Crystal & Symmetry & System & Method & Remark & Result & lab value \\
\hline
molysite (FeCl$_3$) & - & - & LDA & - & volume 20 Å³/atom & volume 23.12 Å³/atom (diffraction) \\
PtNbS$_4$ & #10 & - & PBE & doubtful: it includes the strain energy of another functional's geometry & E$_f$ -0.6 eV atom⁻¹ & - \\
ordered Mg$_{0.5}$Cd$_{0.5}$S & #166 & under an applied pressure of 8 GPa & PBE & without LO-TO splitting & maximum zone-center phonon frequency (no LO-TO splitting) 308 cm^-1 & - \\
AlIn$_2$N$_3$ & #119 & - & HSE03 & - & calculated minimum direct energy gap 1.219 eV & - \\
LiAsF$_6$ & #148 & - & PBE0@PBE & - & calculated minimum direct energy gap 9.046 eV & - \\
AlTa$_4$Te$_8$ & #216 & - & RPBE & - & calculated VBM–CBM gap 0.0 eV & - \\
CuNi$_2$Ru & #160 & - & MACE-MPA-0 (machine-learned potential) & - & volume 12 Å³/atom & - \\
SrZnF4 & Cmc21 & - & AM05 & - & volume 14 Å³/atom & SrZnF4 (I41/a): volume 14.42 Å³/atom (diffraction) \\
FeSe & - & sheet, +1% uniaxial strain along a shortest lattice vector & LDA & doubtful & WF 4.6 eV & - \\
ZrN & #194 & +3% (0001) biaxial strain, out-of-plane dimension fixed & PBEsol & doubtful & avg. Fermi velocity v$_F$ 4.499 10⁵ m/s & - \\
WNbS2Se2 & P3m1 & +3% biaxial strain in the (0001) plane & PBE+D3(BJ) & - & volume 20 Å³/atom & - \\
ordered W$_{0.5}$Mo$_{0.5}$Se$_2$ & #187 & - & PBE+U+D3(BJ) & - & volume 20 Å³/atom & - \\